Compound & Symmetry & System & Functional & Remark & Result & experimental value \\
\hline
Bi & - & (112̄0) surface slab, about 14 Å thick & GGA-PBE & - & lattice constant a 4.827 Å; lattice constant b 7.936 Å; mean distance to the nearest neighbour 3.061 Å; height between the outermost atoms 11.30 Å & - \\
YSe & Immm & - & PET-OMAD-S (machine-learned potential) & - & volume 23 Å³/atom & YSe (Fm-3m): volume 23.19 Å³/atom (diffraction) \\
K2PtSi2 & P-3m1 & (11-20) surface, 5.7 Å film & GGA-PBEsol & - & electron affinity 2.6 eV & - \\
loellingite As₂Fe & - & (0 1 0) slab, 15.0 Å film & GGA-PBEsol & - & work function 5.0 eV & - \\
β-cristobalite O₂Si & #122 & (1 1 0) slab, 10.7 Å film & r²SCAN & - & ionization potential 8.5 eV & O2Si (amorphous): ionisation energy 9.4 eV \\
AgAs₂CaCo & #119 & (1 0 0) slab, 4.1 Å film & PW91 & - & work function 4.6 eV & - \\
Na₈O₁₂Sn₃Ti & #5 & - & GGA-PBEsol & - & volume 12 Å³/atom & - \\
ordered YSc₀.₅In₀.₂₅Ga₀.₂₅N₂ & #8 & - & r²SCAN & - & hole mass (harmonic mean over directions) 0.633 m_e & - \\
half-Heusler GePtTi & #216 & - & r²SCAN & - & birefringence (extraordinary less ordinary index) 0.000 & - \\
GaInS₃ & #8 & (0 1 0) slab, 5.8 Å film & GGA-PBE & - & calculated band gap 1.9 eV & bulk GaInS3 (P61): band gap 2.73 eV (imaging spectroscopic ellipsometry) \\
rhombohedral LaOF & R-3m & (11-20) surface, 8.0 Å film & GGA-PBEsol & - & ionization potential 4.8 eV & - \\
Al₁₂Ga₄N₁₅Si & #160 & - & GGA-PBEsol & - & largest spin moment on one atom 0.195 μB & - \\
ordered Bi₂P₂Te₀.₅S₂.₅ & #10 & - & AM05 & - & density of states within about 0.4 eV of the Fermi level 0.348 states/eV per atom & - \\
PbF2 & Fm-3m & (111) surface, 6.8 Å film & optB88-vdW & - & ionization potential 6.8 eV & - \\
Pb₃S₂Se & #139 & - & PET-OMAD-S (machine-learned potential) & without LO-TO splitting & highest zone-center phonon 178 cm-1 & - \\
1T-HfSe₂ & #164 & atomically thin sheet, 3 layers & PBE+D3(BJ) & - & cleavage energy 0.5 J/m2 & - \\
GeO₁₂Si₄Zr & #21 & - & r²SCAN & doubtful: the cell and its end members may not have kept one structure & energy of mixing from ZrSi2O6 and GeSi2O6 in the C222 structure 9.570 meV/atom & - \\
ordered Sb₂Te₂.₅Se₀.₅ & #8 & (0 1 0) slab, 8.5 Å film & GGA-PBEsol & - & electron affinity 4.1 eV & - \\
Ca₂N₃V & #15 & (0 0 1) slab, 17.2 Å film & GGA-PBEsol & - & surface energy 1.1 J/m2 & - \\
Al3Ge & P63/mmc & - & GGA-PBE & - & lattice constant a 5.757 Å; lattice constant c 4.819 Å; density 3.687 g/cm³; mean distance to the nearest neighbour 2.870 Å; mean distance from Ge to its 12 nearest neighbours 2.905 Å & - \\
HfO₅W & #51 & Nb atom occupying a W lattice site (Nb_W), 1 in 4 & GGA-PBE & doubtful & net spin moment of the cell 0.964 μB & - \\
Cd₃SeTe₂ & #119 & - & MACE-MPA-0 (machine-learned potential) & - & formation energy -0.5 eV/atom & - \\
face-centered cubic Cu & - & (1 1 1) slab, 8.4 Å film & r²SCAN+D3(BJ) & - & calculated band gap 0.0 eV & bulk Cu (Fm-3m): band gap 0 eV (a metal, no gap) \\
ordered Al₀.₇₅In₀.₂₅P₀.₅As₀.₅ & #42 & - & GGA-PBE & - & density 3.613 g/cm³; mean distance to the nearest neighbour 2.439 Å; lattice constant a 8.083 Å; lattice constant b 8.108 Å; lattice constant c 11.43 Å; mean distance from In to its 4 nearest neighbours 2.607 Å & - \\